First-principles data

DFT-PBEsol predicts that cubic perovskite barium zirconate (+2% biaxial strain parallel to (110)) (remark: doubtful) has a static εr of 91.4. When unstrained BaZrO3 (cubic perovskite, Pm-3m) is measured, the static permittivity is 43.

CHGNet 0.3.0 (machine-learned potential) predicts that bcc molybdenum (P = 12 GPa) has a V/N of 15.3 Å³ per atom. In the lab, Mo (Im-3m) at ambient pressure shows a volume of 15.59 Å³/atom (diffraction).

PBEsol+U gives Sr2Mn2O5 in Pbam (remark: not the ground state) a magnetization M of 0.89 μB/atom.

optB86b-vdW gives V2W3C2N3 in Pm (fixed Nb2W3C2N3 cell) a theoretical band gap of 0.00 eV.

DFT-PBEsol gives Be (beryllium) in P6_3/mmc a bulk modulus B0 of 124 GPa. Measurements on it find a bulk modulus of 114.3 GPa (single crystal, 300 K, Reuss value from measured single-crystal elastic constants).

SevenNet-0 (machine-learned potential) gives Pb2HfTiO6 in P4mm a bulk modulus B0 of 100 GPa.

DFT-PBE predicts that WGeSi in I4mm (+3% biaxial strain in the (001) plane) has a theoretical band gap of 0.00 eV.

PBE+U predicts that Li2FeV3O8 in Cmc21 has a magnetization M of 0.07 μB/atom.

HSEsol gives 2H-CuAlO2 in P63/mmc a theoretical band gap of 3.54 eV.

DFT-PBEsol predicts that Zn5S3Te2 in C2 (uniaxial ε_[010] = +3%, ε⊥ = 0) has a hole conductivity effective mass (directional harmonic mean) of 0.286 m_e, a total energy per atom referenced to zero strain of 5.478 meV/atom and a uniaxial stress (+ tensile, − compressive) of 2.588 GPa.

DFT-PBE predicts that Hf2ZrTi3H6 in Pm (uniaxial ε_[001] = +2.4%, ε⊥ = 0) has a mean nearest-neighbour distance of 1.936 Å, a smallest first-neighbour distance of hydrogen of 1.887 Å and a longest H–X distance (X = first-shell neighbor) of 2.416 Å.

rSCAN gives HgI (mercurous iodide) in Fm-3m (remark: doubtful: it includes the strain energy of another functional's geometry) a structural energy difference relative to the I4/mmm form of 211.2 meV/atom.

DFT-r2SCAN gives GeSi7 in Amm2 a formation energy of 0.00 eV per atom.

PET-MAD-S 1.6 (machine-learned potential) gives InAl5P3As3 in Cm (remark: without LO-TO splitting) a top zone-centre optical mode of 430 1/cm.

PET-OMAD-S (machine-learned potential) gives W2MoO9 in Cmmm (-0.8% biaxial strain in the (001) plane) a total energy per atom referenced to zero strain of 2.719 meV/atom and an avg. in-plane stress (+ = tension) of -3.664 GPa.

DFT-PBEsol predicts that ScGaN2 in P3m1 has a wavenumber of the lowest-lying optical phonon at the Brillouin zone centre (negative if imaginary) of 144.8 1/cm.